| Formula | Space group | Case | measured | Method | Remark | Result |
|---|---|---|---|---|---|---|
| Pt3Ag2 | R-3m | - | - | DFT-r2SCAN | - | electronic density of states near the Fermi level (within about 0.2 eV) 0.753 states/eV per atom |
| monoclinic Zn3Al2Zr3N8 | #8 | neutral missing Zr atom (site 2 of 2), 32 atoms per supercell | - | DFT-HSE06 | - | total spin moment m_s of the cell 4 μ_B; maximum local spin moment 0.750 μ_B |
| rhombohedral BaPdAg2In4 | #166 | (10-10) facet, 6.7 Å thick | - | DFT-PBEsol | - | E_vac − E_F 3.75 eV |
| orthorhombic Hf2NbZr3GeSi2 | #38 | - | - | DFT-r2SCAN | - | formation energy -0.64 eV per atom |
| rhombohedral Ti2Nb4Co7 | #160 | Hf replacing Ti (15-fold site), 1 of 8 replaced | - | DFT-r2SCAN | - | energy of substitution 0.07 eV |
| orthorhombic KPdH | #63 | (1 0 0) facet, 5.4 Å thick | - | DFT-r2SCAN | - | specific surface energy 0.33 J m⁻² |
| Sr6As2PAt3 | C2/m | - | - | PET-MAD-S 1.6 (machine-learned potential) | - | incompressibility 26 GPa |
| tetragonal LaNiGa3 | #107 | Ba replacing La, 1 of 5 replaced | - | DFT-r2SCAN | - | energy of substitution 1.55 eV |
| rhombohedral ordered Sn0.2Ge0.8Se0.4Te0.6 | #160 | (11-20) facet, 4.1 Å thick | - | HSE12 | - | IP 5.16 eV |
| 4H-SnS2 | P63mc | Rh substituting for Sn, 1 in 8 | undoped SnS2 (4-layer polytype, P63mc): band gap 2.22 eV (optical absorption) | DFT (LDA) | - | theoretical largest gap near E_F 0.657 eV; theoretical energy gap between occupied and unoccupied states 0.000 eV |
| TiNi2Si6 | P-3m1 | Sc substituting for Ti, 1 in 4 | - | DFT-PBEsol | - | energy of substitution -0.25 eV |
| As | P-3m1 | sheet, 4 layers | - | r2SCAN+D3(BJ) | - | IP 4.65 eV |
| Pb3GeSi14C2 | Pm | - | - | PET-MAD-S 1.6 (machine-learned potential) | - | mean atomic volume 20.8 Å3/atom |
| cubic Hg3S2F2 | #199 | O replacing F, doped with 6.25% oxygen | - | DFT-r2SCAN | - | lattice parameter along the a axis 8.185 Å; average distance from the dopant site to its 3 nearest neighbors 2.318 Å; relative change in volume per atom 0.079 % |
| hexagonal CaAuSb | #186 | (11-20) facet, 7.0 Å thick | - | DFT-HSE06 | - | IP 4.21 eV |
| tetragonal BaPtZn3 | #107 | neutral missing Zn atom (4-fold site), 25 atoms per supercell | - | DFT-r2SCAN | - | average nearest-neighbor outward relaxation at the defect site 0.120 Å; largest host-atom relaxation distance 0.286 Å |
| tetragonal NbV5Mo2 | #139 | neutral Nb antisite on the vanadium site (next to 8 V), pure-element reservoirs, 32-atom supercell | - | r2SCAN+SOC | - | E_form 0.08 eV |
| Nb2VMo | F-43m | (110) surface, 8.9 Å film | - | WC | - | electronic density of states near the Fermi level (within about 0.2 eV) 1.120 states/eV per atom |
| orthorhombic Ir4Rh3 | #69 | - | - | BEEF-vdW | - | theoretical band gap 0.00 eV |
| B19 VPt | - | (0 0 1) facet, 14.2 Å thick | - | BEEF-vdW | - | E_vac − E_F 5.19 eV |
| delafossite CuInO2 | #166 | Gd replacing In, 1 of 7 replaced | - | DFT-PBEsol | - | lattice parameter along the a axis 3.348 Å; unit-cell edge length c 17.23 Å; average distance from the dopant site to its 6 nearest neighbors 2.295 Å; relative change in volume per atom 2.199 % |
| CaYPt2 | Fm-3m | Ir substituting for Pt, 1 in 16 | - | MGGAC | - | electronic density of states near the Fermi level (within about 0.4 eV) 0.409 states/eV per atom |
| cubic WCrFeAl | #216 | Ga replacing Al, 1 of 8 replaced | - | PBEsol+DMFT | - | maximum long-time d-shell magnetic moment in the paramagnetic phase 0.648 μ_B; maximum short-time (τ = 0) d-shell moment 1.956 μ_B |
| tetragonal CrPd5Te | #123 | neutral missing Te atom, pure-element reservoirs, 28-atom supercell | - | r2SCAN+rVV10 | not the ground state; doubtful: it includes the strain energy of another functional's geometry | E_form 3.08 eV |